Computed values

rocksalt AlN, -3% (110) biaxial strain, out-of-plane dimension fixed
functional: SG4
theoretical smallest direct gap: 6.232 eV
observed: AlN (F-43m): smallest direct gap = 5.93 eV (film, spectroscopic ellipsometry)

Au3TaSe4 (P-43m)
functional: HSE06 hybrid DFT
theoretical band gap: 1.17 eV

In4TeSe2S (Cm), -3% biaxial strain in the (100) plane
functional: DFT-LDA
energy relative to the unstrained cell: 13.73 meV/atom
mean in-plane stress, positive in tension: -2.647 GPa

Sr2CaCu (P4mm)
functional: MS-B86bl
theoretical band gap: 0.00 eV